Calculated properties

Crystal & Symmetry & Case & Functional & Volume [Å³ per atom] & experimental value \\
\hline
delta-TiH2 & Fm-3m & -1% uniaxial strain along [110] & r2SCAN meta-GGA & 7.1 & unstrained TiH2 (Fm-3m): volume 7.42 Å³/atom (diffraction) \\
W4S4Te3Se & Cm & - & rev-vdW-DF2 & 20.9 & - \\
SnHgCu2S4 & I-42m & -2% biaxial strain in the (001) plane & DFT (PBEsol) & 20.6 & - \\
VFeSc2O6 & R3 & -1.6% biaxial strain in the (0001) plane & PET-OMat-S (machine-learned potential) & 11.1 & - \\
AlAg7 & Fmmm & - & MACE-MPA-0 (machine-learned potential) & 17.6 & - \\
hexagonal dinickel silicide & - & - & GFN1-xTB (tight binding) & 12.7 & volume 10.22 Å³/atom (diffraction) \\
Fe3Ta2Ti & P4/mmm & - & MACE-MPA-0 (machine-learned potential) & 13.9 & - \\
CuNiSnSe4 & Imma & - & MACE-MPA-0 (machine-learned potential) & 21.6 & - \\
Sc4PtCu2Ga & R-3m & - & PET-OMat-S (machine-learned potential) & 17.9 & - \\
Sc4IrCu3 & I4/mmm & I4/mmm order with 50% unlike pairs & r2SCAN meta-GGA & 16.8 & - \\
Nb2Ru3IrCo2 & Pmm2 & - & r2SCAN meta-GGA & 13.7 & - \\
Ti2Pt3 & Cmcm & - & PET-OMat-S (machine-learned potential) & 15.9 & - \\